Computed values

GaAlAs2 in R3m, -0.8% biaxial strain in the (0001) plane
functional: DFT-PBEsol
remark: doubtful
orientationally averaged electronic relative permittivity ε_r,∞: 11.59
n_∞ (orientational average): 3.404

ordered Sc0.6Ga0.4N in Immm, on the lattice of Sc3In2N5
functional: DFT-PBEsol
remark: doubtful
orientationally averaged electronic relative permittivity ε_r,∞: 10.24

K5AgS3 in P-62m
functional: DFT-PBEsol
remark: doubtful
orientationally averaged electronic relative permittivity ε_r,∞: 4.007
n_∞ (orientational average): 2.002

zincblende GaP in F-43m
functional: DFT-PBEsol
orientationally averaged electronic relative permittivity ε_r,∞: 10.61
n_∞ (orientational average): 3.258
Δn (n_e − n_o): 0.000
measured: electronic permittivity = 9.08, refractive index = 3.209 (at 775 nm)

SnS in Pnma, -1.6% biaxial strain in the (010) plane
functional: DFT-PBEsol
remark: doubtful
orientationally averaged electronic relative permittivity ε_r,∞: 20.48
n_∞ (orientational average): 4.526
measured: SnS (Pnma): refractive index = 3.6 (single crystal, doped, infrared reflectivity); unstrained SnS (Pnma): electronic permittivity = 14 (single crystal, along c, 300 K, oscillator fit to polarised far-infrared reflectivity)

Mg4SnN4 in P-43m
functional: DFT-PBEsol
remark: doubtful
orientationally averaged electronic relative permittivity ε_r,∞: 6.950
n_∞ (orientational average): 2.636

zincblende GeC in F-43m
functional: PBE+D3(BJ)
orientationally averaged electronic relative permittivity ε_r,∞: 7.912
n_∞ (orientational average): 2.813
Δn (n_e − n_o): 0.000

MgZn5O6 in R3
functional: DFT-PBEsol
remark: doubtful
orientationally averaged electronic relative permittivity ε_r,∞: 4.668
n_∞ (orientational average): 2.160

HgSe in P3_221
functional: DFT-PBE
remark: doubtful
orientationally averaged electronic relative permittivity ε_r,∞: 8.638
measured: HgSe (F-43m): electronic permittivity = 14 (2.4e+18 carriers per cm³, at 16300 nm, lattice part, derived from reflection minimum and measured electron mass, plasma reflection minimum)

BaSe3 in P-421m, -1.5% uniaxial strain along [100]
functional: DFT-PBEsol
remark: doubtful
orientationally averaged electronic relative permittivity ε_r,∞: 9.560
n_∞ (orientational average): 3.092

SrAgSF in P4/nmm, -3.6% uniaxial strain along [001], other dimensions held
functional: DFT-PBEsol
remark: doubtful
orientationally averaged electronic relative permittivity ε_r,∞: 5.380
n_∞ (orientational average): 2.320

Cd2ZnS2Se in Imm2
functional: DFT-PBE
remark: doubtful
orientationally averaged electronic relative permittivity ε_r,∞: 6.770
n_∞ (orientational average): 2.602

zincblende AlP, -1% biaxial strain in the (001) plane
functional: PBE+D3
orientationally averaged electronic relative permittivity ε_r,∞: 8.104
n_∞ (orientational average): 2.847
Δn (n_e − n_o): 0.019
measured: unstrained AlP (F-43m): electronic permittivity = 7.54; unstrained AlP (zincblende, F-43m): refractive index = 3 (300 K)

t-HfO2, +3% biaxial strain in the (001) plane
functional: DFT (LDA)
orientationally averaged electronic relative permittivity ε_r,∞: 5.082
measured: unstrained HfO2 (phase not stated): electronic permittivity = 4 (from refractive index squared)

CdHgBr4 in P-4m2, +2% biaxial strain in the (001) plane
functional: PBE+D3(BJ)
orientationally averaged electronic relative permittivity ε_r,∞: 4.370
n_∞ (orientational average): 2.091

3C-SiC, -2% biaxial strain in the (111) plane
functional: DFT (LDA)
orientationally averaged electronic relative permittivity ε_r,∞: 6.892
n_∞ (orientational average): 2.625
Δn (n_e − n_o): 0.034
measured: unstrained SiC (3C, F-43m): electronic permittivity = 6.52; unstrained SiC (F-43m): refractive index = 2.55 (300 K); unstrained SiC (moissanite, P63mc): size of the birefringence = 0.043 (synthetic)